First-principles data

Nd2CuO4 (I4/mmm) / PET-OMat-S (machine-learned potential) / volume per atom 13.9 Å³/atom; vs experiment: volume = 13.57 Å³/atom (293 K, diffraction)
As₁₀Te₃ (R3̄m, No. 166) / r²SCAN+D3(BJ) / volume per atom 23.8 Å³/atom
CdSn₃S₃Te (R3m, No. 160) / N12 / volume per atom 31.5 Å³/atom
Nb₆C₅N (P3̄1m, No. 162) / PET-OMAD-S (machine-learned potential) / volume per atom 10.9 Å³/atom
LaFeCN (P4/nmm, No. 129), P = 10 GPa / PET-OMat-S (machine-learned potential) / volume per atom 11.6 Å³/atom
ZnAuSb (P6₃mc, No. 186) / PET-OMat-S (machine-learned potential) / volume per atom 22.3 Å³/atom
Nd₂MnO₄ (I4/mmm, No. 139) / SevenNet-0 (machine-learned potential) / volume per atom 14.5 Å³/atom
Ni₃P₂ (P4̄m2, No. 115) / SevenNet-l3i5 (machine-learned potential) / volume per atom 12.3 Å³/atom
ordered Mg₀.₂₅Hg₀.₇₅Te (R3m, No. 160) / DFT-r2SCAN / volume per atom 35.1 Å³/atom
C7H13Cl2N (P212121), at 2 GPa / r²SCAN+D3(BJ)-ATM / volume per atom 8.3 Å³/atom; vs experiment: C7H13Cl2N (P212121) at ambient pressure: volume = 9.96 Å³/atom (293 K, diffraction)
Pd2Sn (P63/mmc) / PET-OMat-S (machine-learned potential) / volume per atom 17.2 Å³/atom
Li₃LaAs₂ (P3̄m1, No. 164) / SevenNet-l3i5 (machine-learned potential) / volume per atom 19.4 Å³/atom
In₅SnSb₂AsTe (P1, No. 1) / BEEF-vdW / volume per atom 36.6 Å³/atom
Zr₃CO (R3̄, No. 148) / DFT-PBEsol / volume per atom 14.5 Å³/atom
Cd₂Zn₂Hg₂S₃Se₃ (P1, No. 1) / DFT-r2SCAN / volume per atom 25.2 Å³/atom
Ga₃PAs₂ (I4̄m2, No. 119) / DFT-r2SCAN / volume per atom 21.9 Å³/atom